DFT results

formula	space group	case	method	remark	result	measured
SnRbSe2F	No. 11	-	DFT-HSE06	-	computed lowest direct bandgap 1.827 eV	-
3R-MoTe2	R3m	+1.5% biaxial strain in the (0001) plane	DFT (LDA)	-	computed lowest direct bandgap 1.061 eV	MoTe2 (P63/mmc): smallest direct gap 1.06 eV (roughly, as the A exciton's energy, at an unstated temperature, by spectroscopic ellipsometry, on exfoliated multilayer flakes)
Cd2HgSSe2	No. 156	-	PBEsol+D3	doubtful: the gap is so narrow that the bands may be crossed or inverted	computed lowest direct bandgap 0.079 eV	-
BiRhYLi	No. 216	-	DFT-r2SCAN	-	computed lowest direct bandgap 0.363 eV	-
HgTl2SiSe4	No. 121	-	DD-RSH-CAM	-	computed lowest direct bandgap 1.672 eV	-
hexagonal GaP	-	+1% biaxial strain in the (11-20) plane	DFT-HSE06	-	computed lowest direct bandgap 2.171 eV	GaP (P63mc): band gap 2.19 eV (nanostructure, film, 10 K, photoluminescence excitation)
InHCl	No. 139	at 2 GPa	HISS	-	computed lowest direct bandgap 3.534 eV	-
NbZr2ScO8	No. 82	-	DFT-HSE06	-	computed lowest direct bandgap 5.147 eV	-
wolframite-type TaGaO4	-	-1.2% biaxial strain in the (001) plane	GLLB-SC	-	computed lowest direct bandgap 6.221 eV	-
K2SrSiS3Se	No. 1	-	DFT-HSE06	-	computed lowest direct bandgap 4.207 eV; hole effective mass (harmonic mean over directions) 1.453 m₀	-
ZrGeO4	No. 88	+1.6% biaxial strain in the (100) plane, other dimensions held	DFT-r2SCAN	-	computed lowest direct bandgap 4.577 eV	-
Y2InScN4	No. 12	-	HISS	-	computed lowest direct bandgap 2.885 eV; shear modulus (VRH average) 121.2 GPa; VRH-averaged elastic modulus E 301.4 GPa; Poisson's ratio ν_H in the Hill approximation 0.244; polycrystalline longitudinal sound velocity 7.561 km s⁻¹; S-wave velocity of the polycrystalline material 4.402 km s⁻¹	-